Computed values

PBE run on monoclinic Ag3Na3Tl2Se4 in Cm, #8 (remark: doubtful) finished: mean electron mass = 0.59 m_e
PBE run on tetragonal Au3Ag2Pt in P4mm, #99 (remark: doubtful: it includes the strain energy of another functional's geometry) finished: energy of formation = 0.05 eV/atom
PBEsol run on cubic NiBi (nickel bismuthide) in Fm-3m, #225, at the lattice parameters of CuBi finished: net moment = 0.00 μB/atom
PBE0@PBE run on orthorhombic LaLuO3 (lanthanum lutetium oxide) in Pnma, #62 finished: calculated band gap = 8.28 eV; vs lab value: optical gap = 5.6 eV (perovskite)
HSE06@PBE run on monoclinic Al2GaInN4 in Cm, #8, (001)-plane biaxial strain: +2% finished: calculated smallest direct gap = 2.755 eV
vdW-DF-cx run on cubic magnesium germanide finished: Poisson's ratio (Hill average) = 0.174, longitudinal speed of sound in a polycrystal = 6.037 km/s, transverse speed of sound in a polycrystal = 3.793 km/s, elastic Debye temperature = 442.8 K; vs lab value: Debye temperature = 363 K (300 K)
PET-MAD-S 1.6 (machine-learned potential) run on orthorhombic Sc2LuF9 in Cmmm, #65 finished: volume = 17.3 Å³/atom
GLLB-SC run on B1 zinc(II) oxide, (001)-plane biaxial strain: +4.5% finished: calculated band gap = 1.58 eV; vs lab value: unstrained ZnO (P63mc): band gap = 3.2 eV (bulk)
SevenNet-l3i5 (machine-learned potential) run on rhombohedral ordered RuGe0.25Sn0.75 in R3, #146 finished: shear modulus (Hill average) = 37.06 GPa, Young's modulus (Hill average) = 101.5 GPa, elastic constant C11 = 184.3 GPa, elastic constant C12 = 108.1 GPa, elastic constant C13 = 87.17 GPa, elastic constant C33 = 227.8 GPa
r2SCAN+rVV10 run on Ti5SSe5Te4 in P3m1 (remark: doubtful: it includes the strain energy of another functional's geometry) finished: energy of formation = -1.12 eV/atom
PBE run on ordered Sn0.5Ge0.5O, 2D form, uniaxially strained by +2.4% along a shortest lattice vector finished: calculated band gap = 2.89 eV
GFN1-xTB (tight binding) run on NiAs-type BeTe in P63/mmc finished: shear modulus (Hill average) = 56.64 GPa, Young's modulus (Hill average) = 143.2 GPa, energy relative to the wurtzite structure = 822.6 meV/atom
MACE-MPA-0 (machine-learned potential) run on trigonal InBiAu2O4 in P-3m1, #164 finished: shear modulus (Hill average) = 25.49 GPa, Young's modulus (Hill average) = 70.01 GPa, elastic constant C11 = 113.9 GPa, elastic constant C12 = 66.73 GPa, elastic constant C13 = 74.50 GPa, elastic constant C33 = 199.1 GPa
PBE run on ZrTiGe2Si2 in P2, -0.5% biaxial strain in the (001) plane finished: volume = 16.3 Å³/atom
PBEsol run on CsRbPb2Sn2O7 in P3, +2% uniaxial strain along [1-100] (remark: doubtful: the cells may differ in a second way, such as a distortion that only some of them made, so their differences needn't come from the stated change) finished: lattice constant c = 8.590 Å, density = 5.700 g/cm³, mean distance to the nearest neighbour = 2.152 Å, shortest distance from Sn to its first shell of neighbours = 1.950 Å, longest distance from Sn to its first shell of neighbours = 1.980 Å, mean transverse strain = -1.107 %
rev-vdW-DF2 run on PbSnBr2I2 in Pm, +2.4% biaxial strain in the (001) plane, other dimensions held (remark: doubtful) finished: hole mass (harmonic mean over directions) = 2.027 m_e
CHGNet 0.3.0 (machine-learned potential) run on rock-salt PbSe in Fm-3m finished: volume = 30.0 Å³/atom; vs lab value: volume = 28.67 Å³/atom (298 K, diffraction)
PBEsol run on Co3Pt2Ni3 in P-4m2, +2% biaxial strain in the (001) plane finished: volume = 11.9 Å³/atom
MACE-MPA-0 (machine-learned potential) run on orthorhombic VMnO4 in Cmmm, #65 (remark: without LO-TO splitting) finished: top optical phonon = 684 cm-1
HSE06@PBE run on orthorhombic BaCsI3 in Pnma, #62, uniaxial [001] strain of -0.75% finished: calculated smallest direct gap = 4.710 eV
r2SCAN run on CuAuO2 in R-3m finished: density of states within about 0.2 eV of the Fermi level = 0.300 states/eV per atom, mean Fermi velocity = 3.792 10⁵ m/s, spin polarisation near the Fermi level = -2.71 %, largest spin moment on one atom = 0.839 μB
PBEsol run on MgZnO2 in Cm, -2% uniaxial strain along [100] finished: longest distance from O to its first shell of neighbours = 1.994 Å, mean transverse strain = 0.652 %
PBE run on rhombohedral Al2GaInP4 in R3m, #160, (0001)-plane biaxial strain: -1% finished: energy relative to the unstrained cell = 2.381 meV/atom, mean in-plane stress, positive in tension = -1.704 GPa
r2SCAN run on hexagonal SnCaLi in P-6m2, #187 (remark: without LO-TO splitting) finished: top optical phonon = 347 cm-1
PBE run on Nb7Mn6B8 in P6/m finished: largest spin moment on one atom = 0.140 μB
r2SCAN run on monoclinic Al4Zn3Mg3N8 in C2, #5, uniaxial [010] strain of -1.5% finished: calculated smallest direct gap = 2.736 eV
PET-OMat-S (machine-learned potential) run on orthorhombic Sn2NiAg5 in Pmm2, #25 finished: volume = 18.3 Å³/atom
PBE run on orthorhombic PdCrGe in Pnma, #62 finished: lattice constant a = 6.211 Å, lattice constant b = 3.896 Å, lattice constant c = 7.677 Å
PBE+D2 run on tetragonal MnMgSb2 in P4/nmm, #129 finished: net moment = 0.00 μB/atom
PBE+D4 run on monoclinic Bi2AgRbO4 in C2, #5, at the lattice parameters of RbKBi2O4 finished: calculated band gap = 1.25 eV
PBE+D3(BJ) run on Bi2TeSe in P3m1 finished: bulk modulus = 41 GPa
HSE06@PBE run on MoSTe in R3m, -1% uniaxial strain along [1-100] finished: calculated band gap = 0.90 eV